Calculations on trigonal HfZrTi₂Nb₂N₆ (space group P3m1) (-1.2% biaxial strain parallel to (0001)) with DFT (PBEsol) yield a DOS near E_F (about ±0.4 eV) of 0.377 states/eV per atom and a mean in-plane normal stress in the tension-positive convention of -6.191 GPa.

With DFT-LDA, we obtain for tetragonal Mg₂ZnO₃ (space group I4/mmm) (+1.5% shear deformation between [001] and [110]) a calculated E_g^dir of 3.396 eV.

With DFT (PBEsol), we obtain for Ba2HgFeS4 (space group P4/mmm) a V/N of 27.3 Å^3/atom.

Calculations on cubic Cu₂O (cuprous oxide) (space group Pn-3m) with DFT-LDA yield a ν_VRH of 0.486, a longitudinal wave velocity of the polycrystalline aggregate of 4.770 km/s, a v_t (polycrystal) of 0.774 km/s and a Debye temperature derived from elastic moduli of 114.0 K. Measurements on it find a Poisson's ratio of 0.454 (single crystal, ultrasonic), a longitudinal speed of sound of 4.5 km/s (single crystal) and a Debye temperature of 188 K.